Computed values

Compound	Space group	System	measured	Functional	Remark	Total magnetic moment per atom [Bohr magnetons per atom]
ScRhNi₂	P4/mmm, #123	-	-	r2SCAN+rVV10	-	0.3
CoPdNi₂	R3m, #160	biaxial ε_∥ = -1.2%, (0001) plane	-	DFT-r2SCAN	-	0.9
cubic double perovskite Sr₂MnTeO₆	-	-	-	HSE12s	not the ground state	0.5
CsCl-type NiMn	-	uniaxially strained by +3% along [111]	-	DFT-r2SCAN	-	2.4
L21 MnCo₂Al	-	-	saturation moment per atom = 1.01 μB (L2_1 Heusler)	AM05	-	1.0
VCu₃	Pm3̄m, #221	-	-	rVV10	-	0.7
Sr₂MnO₃	C2/m, #12	-	-	DFT-PBEsol	-	0.5
CrNb	Pm3̄m, #221	lattice parameters set to TiNb values	-	DFT-r2SCAN	-	0.5
BaLaV₂O₅	P4/mmm, #123	-	-	PBEsol+SOC	-	0.4
CoNbO₃	R3̄, #148	-	-	DFT (LDA)	not the ground state	0.4
TiVMo₂O₆	R3, #146	-	-	DFT-PBEsol	doubtful: it relaxed to a cell whose proportions differ from the given one's by over 8%	0.1
matlockite-type gadolinium oxide chloride	-	-	-	PBEsol+SOC	-	2.3
cubic manganese hexafluorozirconate	-	-	-	r2SCAN+rVV10	-	0.6
Er₃InC	Pm3̄m, #221	lattice parameters set to Er₃InO values	-	DFT-HSE06	-	1.8
D019 WCo₃	P6₃/mmc, #194	uniaxially strained by -3% along [0001]	-	LDA+SOC	-	0.1
cubic Laves phase YbCo₂	-	-	-	DFT-PBEsol	doubtful	0.9
Ba₂LaRuO₆	P1̄, #2	-	-	vdW-DF-C09	not the ground state	0.3
SrTiF₅	C2/c, #15	-	-	PBEsol+SOC	-	0.1
Ba₂RuAlO₆	Fm3̄m, #225	sheared by +1.5% between the [110] and [001] axes	-	DFT-r2SCAN	not the ground state	0.3
L21 TaCo₂Al	-	biaxial ε_∥ = -2.25%, (001) plane	unstrained TaCo2Al (Fm-3m): saturation moment per atom = 0.375 μB	r2SCAN+SOC	-	0.5
Gd₃RbTl₂S₆	C2/m, #12	-	-	v2-sregTM	-	1.8
AcCuF₆	C2/m, #12	pressurized to 10 GPa	-	DFT-PBEsol	-	0.0
Mn₂Al₃In	Fmmm, #69	-	-	DFT-HSE06	-	1.1
FeAu₂Sb	I4/mmm, #139	-	-	TM	not the ground state	0.7
NbMn₄Al	F4̄3m, #216	-	-	LDA+SOC	-	0.6
NbFe2Ni	P4/mmm	at 2.5 GPa	-	DFT-PBEsol	-	0.6
FeTaF₆	Fm3̄m, #225	uniaxially strained by +1% along [001]	-	r2SCAN+rVV10	-	0.4
CuAu-I-type MnPd	-	biaxial ε_∥ = +0.5%, (001) plane	-	LAK	-	0.0
Mn2AlB2 MAB phase	Cmmm	+3% biaxial strain in the (001) plane	-	HSEsol	doubtful: the run may have ended in a false, metastable or unconverged electronic or spin state	0.3
TiAuCl₆	P1̄, #2	lattice parameters set to ZrAuCl₆ values	-	rVV10	-	0.1
NbV₂S₆	R3̄, #148	-	-	v2-sregTM	-	0.3
calcium iron arsenide (CaFe₂As₂)	P3̄m1, #164	-	-	rev-vdW-DF2	not the ground state	1.0